According to HSE06@PBE, corundum-type indium(III) oxide (R-3c, No. 167) ((11-20)-plane biaxial strain: -1%) has a calculated energy band gap of 2.70 eV. In the lab, unstrained In2O3 (corundum (α), R-3c) shows an optical gap of 3.7 eV.
According to HSEsol, Ge2SbInTe5 (P3m1, No. 156) has a calculated energy band gap of 0.44 eV.
According to r2SCAN, CdP2 (cadmium diphosphide) (I4_122, No. 98) (with the lattice vectors of CdAs2) has a calculated energy band gap of 0.66 eV. In the lab, unstrained CdP2 (P43212) shows a band gap of 2.06 eV (single crystal, 300 K).
According to r2SCAN, Ir6GeSi2 (P-6, No. 174) has a calculated energy band gap of 0.00 eV.
According to LDA, Au2P3 (C2/m, No. 12) (P = 3 GPa) has a calculated energy band gap of 0.00 eV.
At the PBE level, Sr2BiTaO6 (I4/m, No. 87) shows a calculated energy band gap of 2.69 eV.
At the r2SCAN level, NaMnO2 (sodium manganese dioxide) (P-1, No. 2) (uniaxial strain ∥ [001]: +0.5%) shows a calculated energy band gap of 2.21 eV.
At the WC level, W4FeNiB4 (C2/m) shows a calculated energy band gap of 0.00 eV.
According to SCAN, HfPtS4 (P2/m) has a calculated energy band gap of 0.91 eV.
According to PBEsol, GaAl2N3 (Cmc2_1, No. 36) has a calculated energy band gap of 3.29 eV. Measurements on GaAl2N3 (alloy, P63mc) find a band gap of 4.87 eV (film, optical transmittance and reflectance).
According to PBEsol, Al2GeSiO7 (Cm, No. 8) has a calculated energy band gap of 3.67 eV.
According to PBEsol, Mn3Ru3In2C2 (P4mm, No. 99) (sheared by +3.6% between the [001] and [110] axes) has a calculated energy band gap of 0.00 eV.
At the GW (G0W0@PBE) level, MgCdSSe (P3m1, No. 156) shows a calculated energy band gap of 2.99 eV.
According to GW (G0W0@PBE), Ge2SnMgO4 (P4mm, No. 99) has a calculated energy band gap of 2.19 eV.
According to LDA, MgAl (P2/m) (+1% uniaxial strain along [001], other dimensions held) has a calculated energy band gap of 0.00 eV. As measured, unstrained MgAl (phase not stated) has a band gap of 0 eV (metallic, no gap).
According to r2SCAN, Ca3AlN3 (P4/mmm, No. 123) has a calculated energy band gap of 0.00 eV.
At the r²SCAN+D3(BJ) level, AlB3As4 (C2/m, No. 12) (remark: doubtful: the gap is so narrow that the bands may be crossed or inverted) shows a calculated energy band gap of 0.05 eV.
According to GW (G0W0@PBE), galena (PbS) (Fm-3m) (+1.2% uniaxial strain along [111]) has a calculated energy band gap of 0.74 eV. When unstrained PbS (Fm-3m) is measured, the band gap is 0.4 eV (bulk).
According to PBEsol0, InAl3P4 (P3m1, No. 156) ((11-20)-plane biaxial strain: +1%) has a calculated energy band gap of 2.72 eV.
At the HSEsol level, a 2D form of AlPSe2Te2 (with the lattice vectors of AlVSe2Te2) shows a calculated energy band gap of 0.00 eV.
According to PBE, a 2D form of TaSSe (isotropic in-plane strain of +1%) has a calculated energy band gap of 0.00 eV.
According to LDA, Cs2Se3 (Cmc2_1, No. 36) has a calculated energy band gap of 0.62 eV.
At the PW91 level, In6As (R-3m) shows a calculated energy band gap of 0.00 eV.
At the PBEsol level, rhombohedral PbZrO3 (R3m) shows a calculated energy band gap of 3.01 eV.
According to HSE06@PBE, WMoS3Se (P3m1, No. 156) ((0001)-plane biaxial strain: -0.5%) has a calculated energy band gap of 1.22 eV.
At the GW (G0W0@PBE) level, ZrSiC2 (P6_3mc, No. 186) ((0001) in-plane biaxial strain of -3%, no out-of-plane cell relaxation) shows a calculated energy band gap of 0.99 eV.
At the HSE06 level, wurtzite indium(III) arsenide shows a calculated energy band gap of 0.24 eV. When InAs (wurtzite, P63mc) is measured, the band gap is 0.48 eV (nanostructure, 10 K, polarized photocurrent spectroscopy).
At the HSE06@PBE level, wurtzite zinc(II) selenide shows a calculated energy band gap of 2.34 eV. Experimentally, it has a band gap of 2.8 eV (wurtzite, 300 K, direct).
At the HSEsol level, Tl2MgZnH6 (Fm-3m, No. 225) ((110)-plane biaxial strain: +0.8%) (remark: doubtful: the step to a band edge, which was taken from another method's bands, may not hold here) shows a calculated energy band gap of 1.43 eV.
According to r²SCANh, HfTiO4 (hafnium titanate) (P2_1/c, No. 14) (uniaxial strain ∥ [100]: +1%) has a calculated energy band gap of 3.45 eV. Experiment gives HfTiO4 (orthorhombic, Pbcn) an optical gap of 3.42 eV (film, as deposited, indirect allowed transition, XPS Hf:Ti 0.48:0.52, optical absorption).
According to GFN1-xTB (tight binding), WSi3C4 (P3m1) (+2.25% biaxial strain in the (0001) plane) has a calculated energy band gap of 0.00 eV.
At the LDA level, ThCr2Si2-type BaCo2As2 (I4/mmm) (no spin) shows a calculated energy band gap of 0.00 eV. In experiments on BaCo2As2 (I4/mmm), the band gap is 0 eV (metallic, no gap).